| Crystal | Symmetry | Case | Theory | Remark | Result | measured |
|---|---|---|---|---|---|---|
| Mg3LuTi2N3O3 | C2/m | - | r²SCAN | - | theoretical density 5.849 g/cm^3; average nearest-neighbour interatomic distance 2.109 Å; a 9.728 Å; b 4.355 Å; unit-cell parameter c 6.144 Å; β (conventional cell) 108.9 ° | - |
| AsRbS3 | #71 | lattice fixed to that of CsAsS3 | M06-SX | - | calculated Eg (direct) 2.994 eV; reciprocal of the direction-averaged inverse hole effective mass 1.357 m_0 | - |
| GaNiTa | #63 | (010) plane strained biaxially by -2% | HSE | - | electronic DOS in a window of about ±0.2 eV centered on the Fermi energy 0.260 states/eV per atom | - |
| cobalt metaphosphate (CoP2O6) | #162 | - | optPBE-vdW | not the ground state; doubtful | reciprocal of the direction-averaged inverse hole effective mass 6.419 m_0 | - |
| 33R-SiC | R3m | +2.4% biaxial strain in the (10-10) plane | GGA-PBEsol | - | cell volume per atom 10.8 Å³ per atom | unstrained SiC (P3m1): volume 10.35 Å³/atom (diffraction) |
| K4NiO4 | #12 | - | GGA-PBEsol | - | cell volume per atom 17.4 Å³ per atom | - |
| sodium hydrogen selenide (NaHSe) | #129 | - | HSE06+D3 | - | cell volume per atom 21.7 Å³ per atom | - |
| Co5Ti | #216 | lattice fixed to that of HfCo5 | r²SCAN | doubtful | magnetic moment per atom 1.30 μ_B/atom | - |
| gallium phosphate (GaPO4) | #180 | - | HSE | - | electron effective mass 0.49 m_0 | - |
| C14H14N4Se4 | #2 | - | r2SCAN+D3(BJ) | - | heat of formation 0.07 eV/atom | - |
| Ag4Co3Cu | #123 | - | WC | - | electronic DOS in a window of about ±0.2 eV centered on the Fermi energy 0.983 states/eV per atom; spin polarization P close to the Fermi level -71.20 %; largest atomic spin magnetic moment 1.733 Bohr magnetons | - |
| As2MoNi9 | #123 | - | GGA-PBEsol | - | heat of formation -0.14 eV/atom | - |
| Au5CaSi2 | #71 | [010] axis strained by +1%, remaining dimensions unchanged | DFT-LDA | - | calculated VBM–CBM gap 0.00 eV | - |
| Ge6SiC | P3m1 | - | r²SCAN | - | a 3.814 Å; unit-cell parameter c 12.55 Å; theoretical density 4.999 g/cm^3; average nearest-neighbour interatomic distance 2.265 Å | - |
| Ba6Zn2CdIn3 | Immm | - | GGA-PBEsol | - | electronic DOS in a window of about ±0.4 eV centered on the Fermi energy 0.732 states/eV per atom | - |
| AlIn4P2Sb3 | #44 | - | SOGGA | - | bulk modulus B0 54 GPa | - |
| CoPtSn8 | #21 | - | N12 | doubtful: it includes the strain energy of another functional's geometry | heat of formation -0.30 eV/atom | - |
| CoMoNi2Si5 | #44 | (100) plane strained biaxially by -2% | PET-OMat-S (machine-learned potential) | - | elastic strain energy 8.294 meV/atom; average in-plane normal stress (+ tensile, − compressive) -4.928 GPa | - |
| La3LuO9Y2 | #156 | - | r²SCAN | - | heat of formation -3.76 eV/atom | - |
| HZO (HfZrO4) | #88 | - | SevenNet-0 (machine-learned potential) | - | cell volume per atom 11.5 Å³ per atom | - |
| AgAu3 | #139 | - | EAM (force field) | - | shear modulus (VRH average) 31.76 GPa; VRH-averaged elastic modulus E 89.23 GPa; single-crystal elastic constant C11 178.3 GPa; single-crystal elastic constant C12 145.6 GPa; single-crystal elastic constant C13 144.8 GPa; single-crystal elastic constant C33 179.8 GPa | - |
| C4H12Cl2CoN20 | #104 | under 8 GPa pressure | vdW-DF | doubtful | reciprocal of the direction-averaged inverse hole effective mass 1.166 m_0 | - |
| AgAuS | #15 | - | PET-OMat-S+D3(BJ) (machine-learned potential) | - | bulk modulus B0 36 GPa | - |
| C9H6AuClN3PS3 | #2 | under 4 GPa pressure | r2SCAN+D3(BJ) | - | reciprocal of the direction-averaged inverse hole effective mass 1.461 m_0 | - |
| Nb2Pd3Ag | P4mm | - | GGA-PBEsol | - | cell volume per atom 15.8 Å³ per atom | - |
| Na2S3Sb2Se | #12 | - | GGA-PBEsol | - | electron effective mass 0.22 m_0 | - |
| Co2CuTa | #225 | - | HSE | - | electronic DOS in a window of about ±0.2 eV centered on the Fermi energy 0.144 states/eV per atom | - |
| CrAg5 | Cmmm | spins parallel | MS-B86bl | - | electronic DOS in a window of about ±0.4 eV centered on the Fermi energy 0.330 states/eV per atom; spin polarization P close to the Fermi level 2.25 %; largest atomic spin magnetic moment 3.941 Bohr magnetons | - |
| manganese ditelluride (MnTe2) | #227 | - | r2SCAN+rVV10 | - | heat of formation -0.40 eV/atom | MnTe2 (Pa-3): formation enthalpy -125.6 kJ/mol |
| BiNiSbSn | #6 | - | DFT-LDA | doubtful: it includes the strain energy of another functional's geometry | heat of formation 0.35 eV/atom | - |
| AuCu4Hf | #216 | - | rev-vdW-DF2 | - | electronic DOS in a window of about ±0.2 eV centered on the Fermi energy 0.510 states/eV per atom | - |
| Ga2PSb | P3m1 | P3m1 order with 50% unlike pairs | GGA-PBEsol | - | cell volume per atom 24.2 Å³ per atom | - |